crystal; space group; system; measured; theory; result
magnesium mercury sulfide Mg4HgS5; #160; -; -; hybrid DFT (HSE06); calculated bandgap 2.28 eV
Ir7Ga intermetallic; #225; -; -; DFT (PBEsol); "modulus of rigidity 186 GPa; elastic modulus 475 GPa"
Cr3N2; R-3c; (20-25) surface; -; DFT (r2SCAN); E_vac − EF 3.76 eV
Fe6CoSi; R-3m; -; -; DFT (r2SCAN); cell volume per atom 11.5 A^3/atom
Ti5Ta2Nb5 intermetallic; #12; (001) slab; -; DFT (r2SCAN); surface energy σ 1.98 J/m^2
In2SeS2; #141; without spin polarization; -; DFT (r2SCAN); cell volume per atom 25.6 A^3/atom
Mg7Hf2Ni2 intermetallic; #65; -; -; DFT (r2SCAN); total magnetic moment per atom 0.00 μ_B/atom
SiSe2; P21/c; -; SiSe2 (Ibam): volume = 28.28 Å³/atom (diffraction); rev-vdW-DF2; cell volume per atom 26.4 A^3/atom
tantalum vanadium selenide Ta2VSe6; #12; -; -; r2SCAN+rVV10; E_exf 21.84 meV/Å^2
spinel CoFe2O4; Fd-3m; gap: HSE06, wavelength: 589, thickness: 500; refractive index = 2.48 (at 589 nm); an independent-particle absorption spectrum (r2SCAN+U, shifted to HSE06's gap); "calculated energy of the absorption threshold above the fundamental gap 1.10 eV; n at 589 nm 2.36; birefringence at a wavelength of 589 nm 0.000"
ScMnGe; Pnma; -; -; DFT (r2SCAN); formation energy -0.69 eV atom⁻¹
niobium vanadium carbide Nb2VC2; #12; -; -; DFT (r2SCAN); "modulus of rigidity 132 GPa; elastic modulus 334 GPa"
TbPt2Cu3; P6/mmm; -; -; DFT (r2SCAN); cell volume per atom 15.9 A^3/atom
barium nickel silicide BaNi3Si2; #194; -; -; DFT (r2SCAN); formation energy -0.49 eV atom⁻¹
CrNiP; Pnma; -; saturation moment per atom = 0.272 μB (polycrystal, 4.2 K, SQUID magnetometry); DFT (r2SCAN); "highest magnetic moment on any atom 2.83 μB; μ_0M_s 0.99 T; absolute value of the spin polarization at EF 75 %; E(lowest non-FM order) − E(FM) 69 meV per magnetic atom"
magnesium indium selenide Mg3In2Se6; #146; -; -; r2SCANh; "calculated smallest valence-to-conduction band separation at the same k-point 2.11 eV; theoretical density 4.16 g/cm3; energy relative to competing phases 24 meV/atom"